DFT results

At the DFT (PBEsol) level, Ni2CoMn [C2/m] shows a magnetic moment of 0.24 μB per atom.
According to DFT (LDA), Au4Co4YLaAs4 [Pm] has a magnetic moment of 0.00 μB per atom.
According to DFT (PBEsol), Ni3Al2 [P4/mmm] (+0.75% biaxial strain in the (001) plane) has a magnetic moment of 0.02 μB per atom.
At the rev-vdW-DF2 level, Mn2OSeI2 [Pmm2] shows a magnetic moment of 1.36 μB per atom.
According to PBE+U, CrCuCs3O4 [Amm2] has a magnetic moment of 0.33 μB per atom.
At the DFT (PBEsol) level, NiCo2Cu [R-3m] shows a magnetic moment of 0.98 μB per atom.
According to TPSS, Cu3Pt2Co3 [P-4m2] has a magnetic moment of 0.77 μB per atom.
At the DFT (PBE) level, Co10MnCa [P6/mmm] shows a magnetic moment of 1.74 μB per atom.
At the DFT (PBEsol) level, a two-dimensional crystal of TiTaS4 shows a magnetic moment of 0.11 μB per atom.
At the DFT (r2SCAN) level, Sr2Cr2Ti4O13 [C2/m] shows a magnetic moment of 0.00 μB per atom.
At the LAK level, Mn6AgZnN2 [P4/mmm] shows a magnetic moment of 1.94 μB per atom.
At the DFT (r2SCAN) level, Nd2O2Se [P-3m1] (-2% biaxial strain in the (0001) plane) shows a magnetic moment of 1.20 μB per atom.
According to DFT (r2SCAN), a two-dimensional crystal of Pt2VSe6 has a magnetic moment of 0.11 μB per atom.
According to DFT (PBEsol), Li2FeNiO4 [I-4m2] has a magnetic moment of 0.42 μB per atom.
As measured, FeBr2 (P-3m1) has a saturation moment per atom of 1.416 μB (in a saturating field, 4.2 K, magnetization above the metamagnetic transition at 3.15 T). According to DFT (r2SCAN), CdI2-type iron(II) bromide has a magnetic moment of 1.33 μB per atom.
At the DFT (PBE) level, CrVLi2O4 [C2/m] (-1.5% uniaxial strain along [001]) shows a magnetic moment of 0.00 μB per atom.
According to PBE+U, a two-dimensional crystal of nickel(II) oxide (+2.4% uniaxial strain in its plane, at right angles to a shortest lattice vector) has a magnetic moment of 1.00 μB per atom.
At the DFT (PBEsol) level, ordered K0.5Na0.5CrSe2 [C2/m] (spins ferromagnetic) shows a magnetic moment of 0.75 μB per atom.
According to PBE+U, Co2Tl6Na8O9 [P-3] has a magnetic moment of 0.24 μB per atom.
According to DFT (PBE), Ru2TiSr3O9 [Cmmm] (+1.5% uniaxial strain along [100]) has a magnetic moment of 0.24 μB per atom.
In the lab, unstrained Fe0.5Ni0.5 (alloy, Fm-3m) shows a saturation moment per atom of 1.69 μB (experimental value quoted from Swartzendruber et al.). According to DFT (PBE), L10 NiFe [P4/mmm] (+2% biaxial strain in the (001) plane, other dimensions held) has a magnetic moment of 1.70 μB per atom.
At the DFT (r2SCAN) level, NbFeMn2O6 [R3] shows a magnetic moment of 0.50 μB per atom.
In experiments on MgFe2O4 (spinel, Fd-3m), the saturation moment per atom is 0.157 μB. According to PBE0, magnesium ferrite [I41/amd] has a magnetic moment of 0.00 μB per atom.
At the DFT (PBE) level, CuPt5Mn6 [Pmmm] shows a magnetic moment of 2.13 μB per atom.
At the PBE+U level, MnHf2Li2F14 [C2/m] shows a magnetic moment of 0.16 μB per atom.
At the DFT (PBEsol) level, La2FeScO6 [P4/mmm] (at 10 GPa) shows a magnetic moment of 0.24 μB per atom.
At the DFT (PBE) level, Cu2NiTi3S8 [R-3m] (-0.8% biaxial strain in the (0001) plane) shows a magnetic moment of 0.11 μB per atom.
According to DFT (PBE), V6GeAl [Pm-3] has a magnetic moment of 0.20 μB per atom.
As measured, BiFeO3 (perovskite) has a saturation moment per atom of 0.01 μB (in a saturating field, 5 K, weak ferromagnetism of canted antiferromagnet, epitaxial film, SQUID magnetometry). According to DFT (PBEsol), BiFeO3 [Pm-3m] has a magnetic moment of 0.54 μB per atom.
According to DFT (PBEsol), Ni9Fe2Mn [P-3m1] (+0.75% uniaxial strain along [1-100]) has a magnetic moment of 1.18 μB per atom.
According to DFT (PBEsol), LiV2O4 [Fd-3m] (started as Imma) has a magnetic moment of 0.39 μB per atom.
At the PBE+U level, MnK2CsF5 [P4/mbm] shows a magnetic moment of 0.56 μB per atom.